Simulation summary

TaPd2 (space group I4/mmm) by GGA-PBEsol → cell volume per atom 15.5 Å^3/atom; vs observed: TaPd2 (Immm): volume = 15.36 Å³/atom (diffraction)
Au2Zn2In (space group P4/mbm) by r²SCAN+SOC → cell volume per atom 17.8 Å^3/atom
ordered MgSe0.75S0.25 (space group P-43m) by PET-OMat-S (machine-learned potential) → cell volume per atom 26.0 Å^3/atom
TaTi2Fe3As3 (space group Amm2) by r²SCAN → cell volume per atom 13.5 Å^3/atom
RhPd4Ni4 (space group I4/mmm) by GGA-PBEsol → cell volume per atom 12.8 Å^3/atom
MgYPd4SnPb (space group C2/m) by r²SCAN → cell volume per atom 18.6 Å^3/atom
ordered RbPt2Se0.5S2.5 (space group Cm) by HSE06 → cell volume per atom 25.1 Å^3/atom
Sr2CeO4 (space group Pbam) by r²SCAN → cell volume per atom 16.3 Å^3/atom
Cu12AlSn3 (space group P-6m2) by r²SCAN → cell volume per atom 13.6 Å^3/atom
Y3In3Se2S4 (space group P1) by vdW-DF3-opt2 → cell volume per atom 26.4 Å^3/atom
BaIr2B2 (space group I4/mmm) by r²SCAN → cell volume per atom 17.8 Å^3/atom
RaSrCdSb2 (space group Cmc21) by PET-MAD-S 1.6 (machine-learned potential) → cell volume per atom 36.9 Å^3/atom
HgZn2Te3 (space group Imm2) by MACE-MPA-0 (machine-learned potential) → cell volume per atom 32.1 Å^3/atom
Ti4PdAu (space group P4/mmm) by r²SCAN → cell volume per atom 16.5 Å^3/atom
KNaSrCaBr6 (space group R3) by GGA-PBEsol → cell volume per atom 34.0 Å^3/atom
Y4Ga2N (space group I4/mmm) by r²SCAN → cell volume per atom 23.3 Å^3/atom
LaY4Bi4Sb (space group Immm) by MACE-MPA-0 (machine-learned potential) → cell volume per atom 32.6 Å^3/atom
Hf3Ti3Ge2Si (space group P-62m) by PET-OMat-S (machine-learned potential) → cell volume per atom 17.7 Å^3/atom
CrSCl (space group P3m1) by rVV10 → cell volume per atom 19.8 Å^3/atom
FePd2Zn (space group P4/mmm) by SevenNet-l3i5 (machine-learned potential) → cell volume per atom 14.2 Å^3/atom
Ni3Fe (space group R-3m) by PET-OMat-S (machine-learned potential) → cell volume per atom 11.0 Å^3/atom; vs observed: Ni3Fe (Pm-3m): volume = 11.14 Å³/atom (diffraction)
ordered MoS1.2Se0.8 (space group Cm) by PET-MAD-S 1.6+D3(BJ) (machine-learned potential) → cell volume per atom 18.9 Å^3/atom
InSb (space group P4/nmm) by OFR2 → cell volume per atom 28.2 Å^3/atom; vs observed: InSb (F-43m): volume = 33.98 Å³/atom (diffraction)
ordered Mg0.5Cd0.25Zn0.25O (space group P3m1) by GGA-PBEsol → cell volume per atom 12.9 Å^3/atom
rock-salt CsF by LDA → cell volume per atom 24.6 Å^3/atom; vs observed: volume = 27.11 Å³/atom (diffraction)
K3LaBr6 (space group R-3) by HSE06 → cell volume per atom 41.8 Å^3/atom
TiV4Pt5 (space group P4/mmm) by SevenNet-l3i5 (machine-learned potential) → cell volume per atom 14.5 Å^3/atom
TiTaO4 (space group P21/c) by r²SCAN → cell volume per atom 11.3 Å^3/atom
YAuAl (space group Pnma) by GGA-PBEsol → cell volume per atom 20.2 Å^3/atom
V4CuAgGa2 (space group Pm) by HSE06 → cell volume per atom 13.9 Å^3/atom
Hf2IrGa3 (space group R-3m) by GGA-PBEsol → cell volume per atom 16.1 Å^3/atom
CoSI (space group C2/m) by rev-vdW-DF2 → cell volume per atom 21.4 Å^3/atom